Computed values

1. CsK2Cu3As2 (R-3m), external pressure of 8 GPa: WC V/N 20.9 Å³/atom
2. ordered In0.75Al0.25As0.5Sb0.5 (P3m1): PET-OMat-S (machine-learned potential) V/N 31.4 Å³/atom
3. LiCd2AlSe4 (I-4): SevenNet-l3i5 (machine-learned potential) V/N 26.6 Å³/atom
4. Mg4NiRh (Cmmm): DFT (r2SCAN) V/N 16.8 Å³/atom
5. Zr3RhNi2 (P4/mmm): DFT (PBEsol) V/N 16.3 Å³/atom
6. CdTlF6 (P-1): HSE06+D3(BJ) V/N 17.1 Å³/atom
7. ordered HgGa0.5Al0.5 (C2/m): r²SCAN+SOC V/N 20.3 Å³/atom
8. Pt2CoAl (P4/mmm): DFT (PBEsol) V/N 13.5 Å³/atom
9. TaAsO (P21/c): TM V/N 15.3 Å³/atom
10. CsCo2P2 (I4/mmm), ε_[001] = -1.6%, uniaxial: DFT (r2SCAN) V/N 19.4 Å³/atom
11. ZrTaIrSi2 (F222): DFT (r2SCAN) V/N 16.6 Å³/atom
12. AgCdInS3 (Cm): DFT (r2SCAN) V/N 24.9 Å³/atom
13. ordered Cd0.5Zn0.5SnAs2 (I-4), external pressure of 4.5 GPa: DFT (PBEsol) V/N 24.7 Å³/atom
14. AgInSnTe4 (I-4): DFT (PBEsol) V/N 33.1 Å³/atom
15. As2S2Se (R-3m): r²SCAN+D3(BJ) V/N 21.1 Å³/atom
16. ordered Sr0.5Ca0.5AuAl (P-3m1): hybrid DFT (HSE06) V/N 23.9 Å³/atom
17. chalcopyrite zinc silicon arsenide, external pressure of 1.5 GPa: DFT (PBEsol) V/N 21.0 Å³/atom
18. WNi2 (P6/mmm): r²SCAN+rVV10 V/N 11.9 Å³/atom
19. potassium hexafluoroniobate (Fm-3m): PET-MAD-S 1.6 (machine-learned potential) V/N 23.5 Å³/atom [lab value: KNbF6 (P-4c2): volume 16.85 Å³/atom (diffraction)]
20. LiTlSSe (I212121): DFT (PBEsol) V/N 24.9 Å³/atom
21. CaScAu2Ga2 (P-3m1), at 8 GPa: DFT (LDA) V/N 17.5 Å³/atom
22. CsScCdBr6 (P312): mBEEF V/N 39.6 Å³/atom
23. LaPtCu4 (F-43m): DFT (LDA) V/N 14.4 Å³/atom
24. Ge4S6SeTe (R3m): DFT (PBEsol) V/N 20.5 Å³/atom